DFT results

Compound  Symmetry  Case  expt.  Theory  Result
orthorhombic HfBr$_{2}$I$_{2}$  Cmmm, orthorhombic  -  -  HSE06+D3(BJ)  calculated smallest valence-to-conduction band gap at the same k-point 1.996 eV
tetragonal KMgBi  P4/nmm, tetragonal  -  band gap = 0.02 eV (single crystal, 5.2 K, scanning tunnelling spectroscopy)  HSE06@PBE  calculated smallest valence-to-conduction band gap at the same k-point 1.067 eV
orthorhombic H$_{4}$PdO$_{2}$I$_{2}$  Pmna, orthorhombic  P = 2.5 GPa  -  GW (G0W0@r²SCAN)  calculated smallest valence-to-conduction band gap at the same k-point 1.733 eV; 50th-percentile optical transition energy 4.337 eV
tetragonal Pb$_{2}$GeO$_{4}$  I4/mmm, tetragonal  -  -  DFT (LDA)  calculated smallest valence-to-conduction band gap at the same k-point 2.330 eV
orthorhombic PbMgSe$_{2}$  Pmc2$_{1}$, orthorhombic  -  -  DD-r²SCANH  calculated smallest valence-to-conduction band gap at the same k-point 3.102 eV
PbHg4S2Se3  Imm2  -  -  DFT-HSE06  calculated smallest valence-to-conduction band gap at the same k-point 0.660 eV
wolframite InTaO4  P2/c  -1% biaxial strain in the (001) plane  -  DFT-r2SCAN  calculated smallest valence-to-conduction band gap at the same k-point 4.426 eV
tetragonal Al$_{2}$PSb  I$\bar{4}$2d, tetragonal  uniaxial strain ∥ [100]: -2.4%, transverse dimensions constant  -  DFT-HSE06  calculated smallest valence-to-conduction band gap at the same k-point 1.841 eV; m$_{h}$* (harmonic average over directions) 0.308 m0; strain energy 4.964 meV per atom; uniaxial normal stress (compression negative) -2.691 GPa
Si7GeSn6  Imm2  at 2 GPa  -  DFT-HSE06  calculated smallest valence-to-conduction band gap at the same k-point 0.296 eV
hexagonal B$_{2}$Cl$_{3}$I$_{3}$  P$\bar{6}$, hexagonal  -  -  B3LYP  calculated smallest valence-to-conduction band gap at the same k-point 4.447 eV
triclinic Zn$_{3}$P$_{2}$O$_{8}$  P$\bar{1}$, triclinic  -  -  rev-vdW-DF2  calculated smallest valence-to-conduction band gap at the same k-point 3.506 eV
In6WO12  R-3  +2.4% biaxial strain in the (10-10) plane, other dimensions held  -  MS1  calculated smallest valence-to-conduction band gap at the same k-point 2.247 eV
monoclinic KAuPSe$_{3}$  C2/m, monoclinic  +1.2% [100] uniaxial strain  unstrained KAuPSe3 (C2/m): band gap = 1.93 eV (powder, 295 K, diffuse reflectance absorption edge)  DFT-HSE06  calculated smallest valence-to-conduction band gap at the same k-point 2.067 eV; strain energy 0.136 meV per atom; uniaxial normal stress (compression negative) 0.169 GPa
monoclinic Ga$_{5}$AlAs$_{2}$Sb$_{4}$  C2, monoclinic  constrained to the Ga$_{5}$AlP$_{2}$Sb$_{4}$ lattice  -  DFT (LDA)  calculated smallest valence-to-conduction band gap at the same k-point 0.408 eV
monoclinic SiF$_{4}$  C2/c, monoclinic  -1% biaxial strain parallel to (001)  -  HSE06+D3  calculated smallest valence-to-conduction band gap at the same k-point 10.32 eV; strain energy 0.557 meV per atom; average in-plane stress (tensile positive) -0.170 GPa
GeSiO3  Pm-3m  -  -  HSEsol  calculated smallest valence-to-conduction band gap at the same k-point 3.429 eV; 50th-percentile optical transition energy 7.119 eV